First-principles data

Ta5In3 in Im-3m by DFT-PBE -> calculated electronic band gap 0.00 eV
rhodium sulfide Rh₂S₃ in #167, (0001) slab, 10.6 Å thin film by HSEsol -> calculated electronic band gap 1.04 eV; vs observed: bulk Rh2S3 (orthorhombic, Pbcn): band gap 0.8 eV (thermal gap)
NbAl₂Ga intermetallic in #119 by DFT-PBE -> calculated electronic band gap 0.00 eV
Cd2SSe in Pmc21, (010) surface, 14.6 Å film by PBEsol+D3(BJ) -> calculated electronic band gap 1.22 eV
As₂Bi₂Se₃Te₃ in #6 by r2SCAN+rVV10 (remark: doubtful: the gap is so narrow that the bands may be crossed or inverted) -> calculated electronic band gap 0.13 eV
Si in Ia-3, (110) surface, 4.7 Å film, hydrogen-capped by DFT-HSE06 -> calculated electronic band gap 2.85 eV; vs observed: bulk Si (BC8, Ia-3): band gap 0.03 eV (direct)
CSi₄(112̄0) slab in #160, 3.5 Å thin film by DFT-r2SCAN -> calculated electronic band gap 0.80 eV; vs observed: Si0.8C0.2 (alloy, amorphous): band gap 2.0 eV (film, plasma-deposited from SiH4 and C2H4)
manganese titanium selenide MnTiSe₃ in #160, 2D sheet, 1-layer slab by DFT (LDA) (remark: not the ground state) -> calculated electronic band gap 0.00 eV
anatase-type O₂Zr(110) slab, 7.1 Å thin film by DFT-PBE -> calculated electronic band gap 3.25 eV; vs observed: bulk O2Zr (phase not stated): band gap 5.6 eV
Fe2O3 in R-3c, (0001) surface, 6.6 Å film by WC -> calculated electronic band gap 0.00 eV; vs observed: bulk Fe2O3 (phase not stated): band gap 2.2 eV (bulk)
rhodium silicide RhSi in #14, (010) slab, 6.9 Å thin film by RPBE -> calculated electronic band gap 0.00 eV
ScAlN2 in C2/m by GW (G₀W₀@PBE) -> calculated electronic band gap 1.98 eV
InS₂Se₂Ta in #6 by DFT-HSE06 -> calculated electronic band gap 0.59 eV
gallium aluminum oxide GaAlO₃ in #155 by DFT-PBE -> calculated electronic band gap 3.73 eV; vs observed: GaAlO3 (alloy, R-3c): band gap 6.45 eV (film, XPS energy-loss onset)
CdZn3Te4 in Pm by DFT-PBEsol -> calculated electronic band gap 0.97 eV
CaCoNiP2 in I-4m2, (100) surface, 7.7 Å film by DFT-PBEsol -> calculated electronic band gap 0.00 eV
indium gallium antimonide InGaSb₂ in #156, (112̄0) slab, 9.1 Å thin film by r2SCAN+rVV10 -> calculated electronic band gap 1.11 eV; vs observed: bulk Ga0.5In0.5Sb (alloy, F-43m): band gap 0.34 eV
Hg₂SSe(112̄0) slab in #156, 4.2 Å thin film by DFT-PBEsol -> calculated electronic band gap 1.31 eV
AlAsPTl(112̄0) slab in #156, 6.2 Å thin film by PBE+D3 -> calculated electronic band gap 0.50 eV
indium gallium nitride InGaN₂ in #122, (110) slab, 6.8 Å thin film by HSE06@PBE -> calculated electronic band gap 1.60 eV; vs observed: In0.5Ga0.5N (alloy, wurtzite, P63mc): band gap 1.75 eV (film, 295 K, optical absorption)
Cd₃SSeTe(100) slab in #44, 8.9 Å thin film by PBE0@PBE -> calculated electronic band gap 2.55 eV
Ge₂SSnTe₂(010) slab in #8, 4.2 Å thin film by HSE06@PBE -> calculated electronic band gap 1.51 eV
Al₂B₃GaN₃P₃(101̄0) slab in #157, 4.8 Å thin film by PBE0@PBE -> calculated electronic band gap 3.03 eV
GeO₄Sn in #119 by WC -> calculated electronic band gap 1.23 eV